We ran DFT (PBEsol) on Ga₄In₂P₃As₃ in P3m1 and found that its polycrystalline shear modulus in the Voigt-Reuss-Hill approximation is 38.74 GPa, its aggregate Young's modulus Y (VRH) is 97.87 GPa, its C11 is 125.4 GPa, its C12 is 42.62 GPa, its C13 is 35.82 GPa and its C33 is 141.3 GPa.
We ran HSE06 hybrid DFT on IrLiTe₂ in R3̄m and found that its Debye temperature derived from elastic moduli is 192.1 K.
We ran HSE06 hybrid DFT on Heusler InNi₂Ti and found that its formation energy per atom is -0.4 eV atom⁻¹. When it is measured, the formation enthalpy is -114 kJ/mol (298 K, direct reaction calorimetry).
We ran r2SCAN meta-GGA on GaNiCuBa in R3m (fixed BaIrNiGa cell) and found that its average nearest-neighbor distance is 2.617 Å and its average distance from the Cu site to its 6 nearest neighbors is 2.482 Å.